## tetragonal SrPbTi₂O₆ (space group I-42m, No. 121)
SevenNet-0 (machine-learned potential) results
energy of formation: -2.75 eV per atom

## ferroelectric LN
revPBE results
calculated smallest direct gap: 3.658 eV
expt.: smallest direct gap 4.12 eV (optical absorption)

## LaScAl2O6 (space group Imm2), +0.5% uniaxial strain along [001]
GGA-PBE results
volume: 10.6 Å³ per atom

## hexagonal rubidium nickel fluoride (space group P6₃/mmc, No. 194)
PBE+U results
energy of formation: -2.65 eV per atom

## TaAs (space group I41md)
GGA-PBEsol results
shear modulus (Hill average): 98.10 GPa
Young's modulus (Hill average): 251.3 GPa
elastic constant C11: 310.3 GPa
elastic constant C12: 166.9 GPa
elastic constant C13: 132.4 GPa
elastic constant C33: 255.1 GPa

## GaAlSb2 (space group R3m)
SevenNet-0 (machine-learned potential) results
volume: 30.2 Å³ per atom

## ZrS₂ (zirconium(IV) sulfide), nanosheet, +2% biaxial strain in its plane
r²SCAN results
lowest optical phonon at the zone centre (negative if imaginary): 148.3 cm⁻¹

## Janus SnSSe (space group P3m1), at 4 GPa
HSE results
calculated smallest direct gap: 1.723 eV

## tetragonal LuNbO₂Se₂ (space group P-4m2, No. 115), at 8 GPa
DFT-LDA results
change in volume: -9.436 %

## monoclinic YLaAl₂O₆ (space group P2₁/c, No. 14)
r²SCAN results
mean electron mass: 0.51 electron masses

## monoclinic WMoS₂Se₂ (space group Pm, No. 6), -0.5% biaxial strain in the (001) plane
PBE+D3(BJ) results
remark: doubtful
mean electron mass: 0.55 electron masses

## orthorhombic Ge₂SiC (space group Pmm2, No. 25), +1% uniaxial strain along [010]
GGA-PBE results
lowest optical phonon at the zone centre (negative if imaginary): 128.8 cm⁻¹

## cubic Sr₂CaMoO₆ (space group Fm-3m, No. 225), at 4 GPa
GGA-PBEsol results
remark: doubtful
hole mass (harmonic mean over directions): 1.486 m_e

## bcc ruthenium metal
PET-OMat-S (machine-learned potential) results
energy relative to the hcp structure: 628.0 meV/atom

## tetragonal PdRu₂Si₃ (space group P4mm, No. 99)
DFT-LDA results
density of states within about 0.4 eV of the Fermi level: 0.509 states/eV per atom

## hexagonal Al₂AgCu (space group P-6m2, No. 187)
EAM (force field) results
remark: doubtful: it relaxed to a cell whose proportions differ from the given one's by over 8%
bulk modulus: 106 GPa

## hexagonal TlTaSe₄ (space group P-6m2, No. 187)
rev-vdW-DF2 results
energy of formation: -0.21 eV per atom

## tetragonal Fe₃Co₂Mn (space group P4/mmm, No. 123), -3% biaxial strain in the (001) plane, other dimensions held
PET-OMat-S (machine-learned potential) results
energy relative to the unstrained cell: 24.26 meV/atom
mean in-plane stress, positive in tension: -10.77 GPa

## hexagonal Ti₁₂Zn₂TlSn (space group P-6m2, No. 187)
GGA-PBEsol results
energy of formation: -0.14 eV per atom

## orthorhombic GeSi₃O₈ (space group Immm, No. 71)
optB88-vdW results
calculated band gap: 3.84 eV

## Ge3Si (space group P3m1)
PET-OMat-S (machine-learned potential) results
lowest optical phonon at the zone centre (negative if imaginary): 63.65 cm⁻¹

## 2H-WTe2 (space group P63/mmc), +2.4% biaxial strain in the (0001) plane
rev-vdW-DF2 results
lattice constant a: 3.621 Å
lattice constant c: 13.95 Å
density: 9.209 g/cm³
mean distance to the nearest neighbour: 2.752 Å
shortest distance from Te to its first shell of neighbours: 2.752 Å
longest distance from Te to its first shell of neighbours: 2.752 Å
expt.: unstrained WTe2 (orthorhombic, Pmn21): density 9.43 g/cm³ (298 K)

## HfZrS4, sheet, +6% biaxial strain in its plane
r²SCAN results
mean distance to the nearest neighbour: 2.596 Å
height between the outermost atoms: 2.671 Å
shortest distance from Zr to its first shell of neighbours: 2.614 Å
longest distance from Zr to its first shell of neighbours: 2.629 Å

## rhombohedral ScAl₃O₆ (space group R3, No. 146), on the lattice of ScGa3O6
GGA-PBEsol results
hole mass (harmonic mean over directions): 1.874 m_e